DFT results

NiCo6Ge in P-6m2, -1.5% biaxial strain in the (0001) plane
functional: HSE
remark: doubtful: the run may have ended in a false, metastable or unconverged electronic or spin state
net spin moment: 1.43 μB/atom

PbCd₂Te₃ in No. 156
functional: N12
electron effective mass: 0.18 m_e

Rb2InBiI6 in Fm-3m
functional: LAK
absorption edge at α = 10 μm⁻¹: 1.484 eV
R(589 nm): 33.18 %
refractive index at 589 nm: 2.697
k at 589 nm: 1.574
refractive index at 193 nm: 2.166
k at 193 nm: 1.147

PtSiGe in No. 74
functional: TM
electronic density of states near the Fermi level (within about 0.4 eV): 0.339 states/eV per atom

SrCa₂Tl₄O₉ in No. 155
functional: TASK
calculated VBM–CBM gap: 0.95 eV

MgScAl₆ in No. 123, (001) plane strained biaxially by +0.5%
functional: GGA-PBEsol
electronic density of states near the Fermi level (within about 0.2 eV): 0.421 states/eV per atom
total energy per atom referenced to zero strain: 0.542 meV per atom
average in-plane stress (σ_xx + σ_yy)/2 (tensile > 0): 0.833 GPa

Ga₂Sb₄N₃P₃ in No. 156
functional: TASK
calculated VBM–CBM gap: 0.00 eV

Pb₂CdSnTe₄ in No. 66
functional: HSE
remark: doubtful: it includes the strain energy of another functional's geometry
energy difference ΔE with respect to the I4/mmm ordered configuration: -11.03 meV per atom

V₃B₂ in No. 127, (001) plane strained biaxially by +1.6%
functional: vdW-DF3-opt2
average volume per atom: 9.9 A^3/atom
observed: unstrained V3B2 (P4/mbm): volume 10.02 Å³/atom (diffraction)

KAuCdSe₂ in No. 13
functional: PET-MAD-S 1.6 (machine-learned potential)
average volume per atom: 28.8 A^3/atom

CsMoSO₆ in No. 149
functional: r²SCAN
average volume per atom: 15.8 A^3/atom

CuBC4N4 in P-43m
functional: HSE
average volume per atom: 16.1 A^3/atom